* tetragonal Sc5Ag4Al [P4/mmm]: GGA-PBEsol mean atomic volume 19.3 Å³/atom
* trigonal LuInCr2O8 [P-3m1]: r²SCAN bulk elastic modulus 28 GPa
* monoclinic IrGe2 [C2/m]: revTPSS (remark: doubtful: it includes the strain energy of another functional's geometry) enthalpy of formation -0.32 eV atom⁻¹
* tetragonal krypton(II) fluoride [I4/mmm], at a pressure of 4 GPa: HSEsol+SOC calculated bandgap 4.51 eV
* monoclinic InScGe2O7 [C2]: MS1 (remark: doubtful: it includes the strain energy of another functional's geometry) enthalpy of formation -2.22 eV atom⁻¹
* cubic yttrium hexaboride [Pm-3m], (110) in-plane biaxial strain of -1%: MVS near-Fermi-level density of states (DOS, window half-width ≈ 0.2 eV) 0.114 states/eV per atom
* chalcopyrite AgInS2 [I-42d]: GGA-PBEsol calculated bandgap 0.25 eV [experiment: band gap = 1.87 eV (chalcopyrite, direct)]
* hexagonal Hf3Rh2AuAl3 [P-62m]: r²SCAN calculated bandgap 0.00 eV
* monoclinic Ca5MgTe5S [Cm], (100) in-plane biaxial strain of +1.5%: MS1 calculated bandgap 2.07 eV
* cubic FeCo2Zn [Fm-3m]: GGA-PBEsol mean atomic volume 11.0 Å³/atom
* Zn2PN3 [Cmc21], +2.4% uniaxial strain along [100], other dimensions held: HSE calculated bandgap 4.00 eV [experiment: Zn2PN3 (Cmc21): optical gap = 3.7 eV (at an unstated temperature, by diffuse reflectance spectroscopy, on a powder)]
* chalcopyrite CuGaTe2 [I-42d], +1.5% uniaxial strain along [100]: optB88-vdW harmonic average of the effective mass of holes over crystal directions 0.095 m_0 [experiment: CuGaTe2 (I-42d): hole mass = 0.65 m_e (powder, doped, 300 K, density-of-states mass from measured Seebeck and Hall data)]
* tetragonal Ba2MgZnAs4 [I-4m2]: HSE (remark: doubtful: it includes the strain energy of another functional's geometry) enthalpy of formation -0.89 eV atom⁻¹
* trigonal HfTa3Si2C6 [P3m1]: HSEsol calculated bandgap 0.00 eV
* Co3GaGe2 [P6/mmm]: HSE03 near-Fermi-level density of states (DOS, window half-width ≈ 0.2 eV) 0.233 states/eV per atom, spin polarization near EF -21.83 %, largest local magnetic moment (spin contribution) 0.482 Bohr magnetons
* K2BaIrO4 [I-4m2], +1% biaxial strain in the (001) plane: MACE-MPA-0 (machine-learned potential) mean atomic volume 18.4 Å³/atom
* trigonal Sn9Si7 [P3m1], at a pressure of 4 GPa: r²SCAN unit cell dimension a 4.181 Å, c lattice constant 27.90 Å, theoretical density 4.974 g/cm³, average nearest-neighbor distance 2.532 Å, shortest Sn–neighbor distance in the first coordination shell 2.529 Å, longest Sn bond length in the first coordination shell 2.765 Å
* rock-salt InP [Fm-3m], -1.5% biaxial strain in the (001) plane: AM05 mean atomic volume 20.3 Å³/atom [experiment: unstrained InP (F-43m): volume = 25.03 Å³/atom (diffraction)]
* orthorhombic tritin tetraoxide [Pbam]: GGA-PBEsol enthalpy of formation -1.46 eV atom⁻¹
* D022 VPt3: r²SCAN polycrystalline longitudinal elastic wave velocity vl 4.823 km/s, transverse elastic wave velocity in the polycrystal 2.606 km/s, elastic Debye temperature θD 353.3 K
* orthorhombic CaZn2O3 [Pmmn]: PET-OMat-S (machine-learned potential) arithmetic mean of the Voigt and Reuss shear moduli 51.42 GPa, E_VRH 133.3 GPa, frequency of the highest optical mode at Γ in the computed cell 589.4 cm-1, νH 0.296, polycrystalline longitudinal elastic wave velocity vl 5.909 km/s, transverse elastic wave velocity in the polycrystal 3.182 km/s
* rhombohedral NaScTi2O6 [R3], keeping the NaScPb2O6 lattice: GGA-PBEsol second-order elastic constant C11 42.91 GPa, second-order elastic constant C12 74.02 GPa, second-order elastic constant C13 -39.16 GPa, second-order elastic constant C33 49.79 GPa, second-order elastic constant C44 -16.42 GPa
* NaBiTi2O6 [P4mm]: BLYP (remark: doubtful: it includes the strain energy of another functional's geometry) enthalpy of formation -2.55 eV atom⁻¹
* monoclinic Sr2GaP2O8F2 [P21/c], (001) in-plane biaxial strain of -0.75%: GGA-PBEsol mean atomic volume 12.6 Å³/atom